First-principles data

formula, symmetry, system, method, remark, result, lab value
HfTa2N, "P4/nmm, tetragonal", -, hybrid DFT (HSE06), -, energy of formation -0.9 eV per atom, -
GaBiSe2Te, "P3m1, trigonal", (0001) in-plane biaxial strain of +0.8%, DFT (r2SCAN), -, density of states within about 0.2 eV of the Fermi level 0.054 states/eV per atom, -
WV3O8, "Cmmm, orthorhombic", "under biaxial strain of +2% in the (001) plane, other dimensions fixed", DFT (r2SCAN), -, mean distance to the nearest neighbour 1.941 Å; shortest distance from W to its first shell of neighbours 1.937 Å; longest distance from W to its first shell of neighbours 1.963 Å, -
Zr5Ru4Co, "P4/mmm, tetragonal", external pressure of 3 GPa, DFT (r2SCAN), doubtful, density of states within about 0.2 eV of the Fermi level 0.413 states/eV per atom, -
brownmillerite-type Sr2In2O5, -, -, hybrid DFT (HSE06), -, calculated smallest direct gap 2.343 eV, -
Rb2LiAlH6, "Fm-3m, cubic", -, MACE-MPA-0 (machine-learned potential), -, shear modulus (Hill average) 11.57 GPa; Young's modulus (Hill average) 30.87 GPa; Poisson's ratio (Hill average) 0.334; longitudinal speed of sound in a polycrystal 4.205 km/s; transverse speed of sound in a polycrystal 2.101 km/s; elastic Debye temperature 295.8 K, -
In4Ga2Te3Se3, "P3m1, trigonal", -, PET-MAD-S 1.6+D3(BJ) (machine-learned potential), -, shear modulus (Hill average) 14.24 GPa; Young's modulus (Hill average) 35.09 GPa; elastic constant C11 67.64 GPa; elastic constant C12 19.94 GPa; elastic constant C13 9.98 GPa; elastic constant C33 19.72 GPa, -
Ge2Sn4Se5Te, "P3m1, trigonal", shear strain of +3% between the [1-100] and [11-20] directions, PET-OMat-S (machine-learned potential), -, energy relative to the unstrained cell 1.805 meV/atom; shear stress 0.710 GPa, -
VCoNi2Si8, "R-3m, rhombohedral", external pressure of 6 GPa, DFT-PBEsol, -, calculated band gap 0.0 eV, -
Tl4Se5Te, "I4/m, tetragonal", external pressure of 0.5 GPa, hybrid DFT (HSE06), -, density of states within about 0.2 eV of the Fermi level 0.380 states/eV per atom, -
MnGe, P6/mmm, -, DFT (LDA), -, density of states within about 0.2 eV of the Fermi level 0.903 states/eV per atom; spin polarisation near the Fermi level 40.77 %; largest spin moment on one atom 1.552 μB, "MnGe (P213): ordered moment = 1.81 μB (for Mn, in a model of a helix of constant moment, at 1.8 K, by neutron diffraction, on a powder)"
TiFe2Zn, "P4/mmm, tetragonal", using the TiFe2Cd cell parameters, DFT-PBEsol, doubtful, net moment 0.6 μB per atom, -
C2H5AsO2, "P1, triclinic", external pressure of 4 GPa, optPBE-vdW, -, volume 9 Å³ per atom, -
ZrMoSi, "Pnma, orthorhombic", -, DFT-PBEsol, -, volume 17 Å³ per atom, -
HgGaF5, "Immm, orthorhombic", -, DFT-PBEsol, -, energy of formation -2.1 eV per atom, -
CaBi2O6, "P-31m, trigonal", -, HLE17, -, mean electron mass 0.49 electron masses, -